First-principles data

| Compound | Space group | System | Method | Remark | Result | experiment |
|---|---|---|---|---|---|---|
| elpasolite ScNaCs₂Cl₆ | - | - | HSE06+BSE | - | exciton binding energy (lowest direct state) 2.051 eV; EX (lowest bright state) 3.963 eV; index of refraction at 589 nm (excitons included) 1.798 | - |
| B₂Al₄N₅As | P3m1 | - | M06-SX | - | computed Eg 0.00 eV | - |
| kotulskite (PdTe) | P63/mmc | - | DFT (r2SCAN) | - | density of states within about 0.2 eV of the Fermi energy 0.517 states/eV per atom; average electron speed at the Fermi level 5.780 10⁵ m/s; Voigt–Reuss–Hill shear modulus 19.23 GPa; E_Hill 54.37 GPa; C11 137.8 GPa; C12 105.5 GPa | - |
| In8P3Sb5 | Cm | Cm order with 42% unlike pairs | hybrid DFT (HSE06) | - | computed Eg 0.34 eV | - |
| Pt₃S₅Se | R3 | lattice parameters set to Mo₃S₅Se values | hybrid DFT (HSE06) | - | computed smallest direct gap 1.577 eV | - |
| MoO3-II | P21/m | +1.5% shear strain between [100] and [010] | DFT (LDA) | doubtful | directionally averaged hole effective mass (harmonic mean) 1.706 m_0 | - |
| Ga₄In₃Sb₃As₄ | R3m | -3% (101̄0) biaxial strain, out-of-plane dimension fixed | DFT (r2SCAN) | - | ⟨dNN⟩ 2.515 Å; smallest first-neighbour distance of arsenic 2.404 Å; maximum first-shell bond length around arsenic 2.593 Å | - |
| Ru₅Mo | Cmmm | - | DFT-PBEsol | - | cell volume per atom 13.7 Å^3/atom | - |
| Mo3S5Se | R3 | - | hybrid DFT (HSE06) | - | computed Eg 1.17 eV | - |
| CaSi2 | P42/mnm | - | DFT (r2SCAN) | - | enthalpy of formation 0.34 eV per atom | CaSi2 (R-3m): formation enthalpy = -151.04 kJ/mol |
| RhSeBr | P3m1 | lattice parameters set to RhTeBr values | DFT (LDA) | - | bulk modulus 12 GPa | - |
| TiTa₂O₆ | C2/m | C2/m-type order, 67% pairs of dissimilar atoms | hybrid DFT (HSE06) | - | computed Eg 0.00 eV | - |
| CuTa₄ | I4/m | - | HISS+SOC | - | computed Eg 0.00 eV | - |
| CuGeF4 | C2/c | at 3 GPa | DFT (r2SCAN) | - | computed Eg 0.96 eV | - |
| Sr₂BaO₃ | C2/c | - | DFT (r2SCAN) | doubtful | electron band mass 0.52 m_0 | - |
| Rh₅NiCe₂B₂ | I4/mmm | - | DFT (r2SCAN) | doubtful: it includes the strain energy of another functional's geometry | enthalpy of formation -0.70 eV per atom | - |
| HfZnF₆ | P3̄1c | - | OFR2 | - | electron band mass 0.57 m_0 | - |
| RuO₄ | C2/c | -3% biaxial strain parallel to (100) | rev-vdW-DF2 | - | electron band mass 2.35 m_0 | - |
| BaIn6Pb2 | P4/mmm | - | DFT-PBEsol | - | cell volume per atom 29.5 Å^3/atom | - |
| Sb₂Se₂Te | R3̄m | ε_[0001] = -1%, uniaxial | HSE06+D3 | - | cell volume per atom 28.5 Å^3/atom | unstrained Sb2Se2Te (R3m): volume = 28.79 Å³/atom (diffraction) |
| BiPt₆Cr | P4/mmm | - | DFT (LDA) | - | enthalpy of formation -0.06 eV per atom | - |
| Ti₂AlAuO₆ | P4/mmm | external pressure of 6 GPa | DFT (r2SCAN) | - | (V − V0)/V0 -2.893 % | - |
| AgCo₇ | Fm3̄m | - | DFT-PBEsol | - | magnetization M 1.43 μB per atom | - |
| Co₂IrRu₃Ta₂ | Pmm2 | - | OFR2 | doubtful: it includes the strain energy of another functional's geometry | enthalpy of formation -0.28 eV per atom | - |
| PtV₂Nb₂ | P2/m | - | AM05 | - | density of states within about 0.4 eV of the Fermi energy 1.169 states/eV per atom | - |
| hexagonal TiBaSe₃ | - | ε_[0001] = -1%, uniaxial | rMS-RPBEl | doubtful | density of states within about 0.2 eV of the Fermi energy 0.319 states/eV per atom | - |
| vysotskite (PdS) | P42/m | +1.2% uniaxial strain along [100] | r2SCAN0 | - | computed smallest direct gap 1.933 eV | PdS (P42/m): band gap = 1.6 eV (approximate, n-type) |
| NiCsO₂ | Cmcm | ISPIN = 1 | MS1 | - | computed Eg 0.00 eV | - |
| MoWP₂As₂ | Cm | +2.25% biaxial strain parallel to (010) | DFT-PBEsol | - | cell volume per atom 16.0 Å^3/atom | - |
| CdZn4S2Se3 | R3m | - | M05 | - | computed smallest direct gap 3.319 eV | - |
| double perovskite PtNiLa₂O₆ | - | ISPIN = 1 | DFT (r2SCAN) | - | length of lattice vector a 5.596 Å; lattice parameter b 5.658 Å; lattice parameter c 9.573 Å; D_calc 8.474 g cm⁻³; ⟨dNN⟩ 2.074 Å | PtNiLa2O6 (P21/c): a = 5.574, b = 5.63 Å (X-ray powder Rietveld, on the paper's own axes) |
| C₂Cl₄N₃As | Cmcm | - | rVV10 | without LO-TO splitting | highest optical phonon frequency at Γ 1447 1/cm | - |